PBEsol run on Fe-Ir-Pd-Ga compound FeIrPdGa (space group F-43m) finished: average DOS within approximately ±0.2 eV of the Fermi level = 0.935 states/eV per atom, ⟨vF⟩ = 2.517 10⁵ m/s, spin polarization near the Fermi level = -66.98 %, largest atomic spin magnetic moment = 3.033 μ_B
HISS run on ZnCdMnNbO6 (space group P1), spins ferromagnetic finished: magnetization M = 0.40 μ_B/atom
HSE06 run on WTiSiC3 (space group P3m1) finished: E_form = 0.12 eV/atom
r²SCAN+D3(BJ) run on VTe3 (vanadium telluride) (space group Cmcm), at a pressure of 0.5 GPa finished: unit-cell edge length a = 3.523 Å, lattice constant b = 13.09 Å, c-axis length = 8.430 Å, mass density = 7.411 g cm⁻³, average nearest-neighbor distance = 2.726 Å, shortest V–neighbor distance in the first coordination shell = 2.678 Å
HSE06 run on V-Ru compound VRu8 (space group I4/mmm) finished: calculated band gap = 0.00 eV
LC-ωPBE run on CO2 (space group P42/mnm), at a pressure of 6 GPa finished: calculated minimum direct energy gap = 15.21 eV
SevenNet-0 (machine-learned potential) run on Pt4Co4Ge (platinum cobalt germanide) (space group I4/mmm) finished: average volume per atom = 13.6 Å³/atom
r²SCAN+rVV10 run on K3InH2F4 (space group C2/m) finished: average volume per atom = 17.2 Å³/atom
MACE-MPA-0 (machine-learned potential) run on Pu-Ga compound PuGa (space group Cmmm) finished: E_form = -0.44 eV/atom
HSE06 run on Cs2CdPbO4 (cesium cadmium lead oxide) (space group P1) finished: calculated band gap = 1.94 eV
PET-OMAD-S (machine-learned potential) run on rock-salt InP (space group Fm-3m), +0.8% uniaxial strain along [110] finished: E_strain = 0.322 meV atom⁻¹, σ_uniaxial (tensile > 0) = 0.633 GPa
PBEsol run on Pd2Ni (space group I4/mmm), spins ferromagnetic finished: speed of sound (shear waves, polycrystal) = 2.597 km s⁻¹, ΘD (elastic) = 366.4 K
r2SCAN run on Mg2Cd3S4Se (space group I-4m2) finished: bulk modulus B = 59 GPa
PBEsol run on Ti-Cr-Al compound TiCrAl6 (space group P4/mmm) finished: E_form = -0.27 eV/atom
PBEsol run on Mo-Co compound Mo2Co3 (space group R-3m) finished: average volume per atom = 12.5 Å³/atom
r²SCAN+D3(BJ)-ATM run on davemaoite (CaSiO3) (space group Pm-3m) finished: average volume per atom = 9.0 Å³/atom; vs measured: CaSiO3 (P-1): volume = 13.36 Å³/atom (diffraction)